DFT results

Al3As3BSb [Amm2] by DFT-r2SCAN -> orientationally averaged effective hole mass (harmonic average) 0.239 m_0, maximum phonon frequency at Γ (simulation cell) 541.6 cm^-1, formation energy referenced to the Amm2 phases of Al3BSb4 and Al3BAs4 -48.44 meV per atom
V2Pd2C [R-3m] by optB86b-vdW -> volume 12.3 Å^3/atom
cubic inverse perovskite GeOSr3 by DFT-r2SCAN -> volume 25.7 Å^3/atom [expt.: GeOSr3 (Pnma): volume = 25.73 Å³/atom (diffraction)]
Mg2SeTe4Zn3 [R3m] by DFT-PBEsol -> bulk modulus B 46 GPa
Br6HgInNa [P312] by DFT-r2SCAN -> minimum optical phonon frequency ω_min at the Γ point (imaginary modes negative) 26.53 cm^-1, mean clamped-ion dielectric constant 3.764, long-wavelength refractive index n∞ averaged over polarisation directions 1.940
CaMg4Si2Sn2Sr [Amm2] by PET-MAD-S 1.6 (machine-learned potential) -> formation energy per atom -0.42 eV per atom
MgS2Zn [R3m] by WC -> volume 20.8 Å^3/atom
Bi2Se3 [C2/m] by rVV10 -> volume 30.0 Å^3/atom [expt.: Bi2Se3 (R-3m): volume = 28.38 Å³/atom (diffraction)]
Cu2IrTi [P4/mmm] by DFT-HSE06 -> computed energy gap 0.00 eV
AsPS3 [Pc] by r²SCAN+D3(BJ)-ATM -> orientationally averaged effective hole mass (harmonic average) 1.717 m_0, formation energy referenced to the P21/c phases of As2S3 and P2S3 -2.698 meV per atom
C5Ta6 [C2/m], +1% biaxial strain in the (001) plane by SevenNet-l3i5 (machine-learned potential) -> strain-induced change in total energy 2.508 meV per atom, ⟨σ∥⟩ (tension positive) 3.268 GPa
KSrHgSb [F-43m] by DFT-PBEsol -> orientationally averaged effective hole mass (harmonic average) 0.350 m_0, arithmetic mean of the Voigt and Reuss shear moduli 19.59 GPa, polycrystalline Young's modulus (Hill) 47.70 GPa, elastic modulus C11 50.96 GPa, elastic modulus C12 16.69 GPa